Simulation summary

Compound, Symmetry, Method, Elastic shear modulus [GPa], Modulus of elasticity [GPa], experiment
V₂SiO₄, Cmmm, r²SCAN, 114, 281, -
TlGa₃O₆, Pna2₁, r²SCAN+rVV10, 53, 144, -
Tl₃Ga₅O₁₂, Cm, r²SCAN+rVV10, 49, 132, -
TiNbNH, P3m1, r²SCAN, 108, 278, -
YSc₃O, P2₁/c, r²SCAN, 43, 107, -
Hf₆NiAlSb, P-6, r²SCAN, 80, 200, -
Zr₃Ta₂SiB₈, P-6m2, r²SCAN, 196, 466, -
Ta₂FeCoSb₂, P-4m2, r²SCAN, 86, 223, -
In₃Zr₄SnTe₄, P-42m, r²SCAN, 55, 137, -
Sc₂O₃, R-3c, r²SCAN, 89, 231, "Sc2O3 (Ia-3): shear modulus = 90.5 GPa (on a polycrystal); Sc2O3 (cubic, Ia-3): Young's modulus = 220 GPa (293 K)"
Hf₆AgAu, P4/mmm, r²SCAN, 55, 143, -
FeCo₃Si₈, Pm-3m, r²SCAN, 69, 185, -
Na₅Mg₆Zn₄Al₅S₂₀, Cm, r²SCAN, 28, 71, -
PrRh4Ga, P6/mmm, GGA-PBEsol, 83, 216, -
DyScRu₂Os₂Si₂C₂, Amm2, r²SCAN, 81, 216, -
NiZnAl₂, Pnma, r²SCAN, 53, 138, -